CaAl2S2Se2 (Cccm) by hybrid DFT (HSE06) → computed max. energy gap near E_F 4.326 eV, computed energy separation between the highest filled and lowest empty states 4.326 eV
SnPtO4 (I41md) by HSEsol → computed max. energy gap near E_F 2.518 eV, computed energy separation between the highest filled and lowest empty states 2.518 eV
Na3BrI2 (Immm) by hybrid DFT (HSE06) → computed max. energy gap near E_F 4.610 eV, computed energy separation between the highest filled and lowest empty states 4.610 eV
La2CoPtO6 (P21/c), Bi substituting for Co, 1 in 4 by HISS (remark: doubtful: the run may have ended in a false, metastable or unconverged electronic or spin state) → computed max. energy gap near E_F 1.883 eV, computed energy separation between the highest filled and lowest empty states 0.000 eV
PbFCl-type lanthanum fluorosulfide, S-site N (N_S), sublattice concentration 1/8 by PBEsol0 → computed max. energy gap near E_F 2.751 eV, computed energy separation between the highest filled and lowest empty states 2.751 eV, total spin magnetic moment of the cell 1 μ_B, highest spin moment of any atom 0.867 μ_B [expt.: undoped LaSF (P4/nmm): band gap 2.71 eV (powder, diffuse reflectance)]
FrCdCl3 (P63/mmc), Cl-site Te (Te_Cl), sublattice concentration 1/18 by hybrid DFT (HSE06) → computed max. energy gap near E_F 2.251 eV, computed energy separation between the highest filled and lowest empty states 1.506 eV, total spin magnetic moment of the cell 1 μ_B, highest spin moment of any atom 0.606 μ_B
chalcopyrite AgInS2 (I-42d), As substituting for In, 1 in 10 by hybrid DFT (HSE06) → computed max. energy gap near E_F 1.327 eV, computed energy separation between the highest filled and lowest empty states 1.327 eV [expt.: undoped AgInS2 (chalcopyrite, I-42d): band gap 1.91 eV (300 K, direct, unpolarised light, photoconductivity)]
Ge4STe3 (Cm), neutral Te vacancy defect (Vac_Te) (site 1 of 4), 32-atom simulation cell by HISS+SOC → computed max. energy gap near E_F 0.663 eV, computed energy separation between the highest filled and lowest empty states 0.663 eV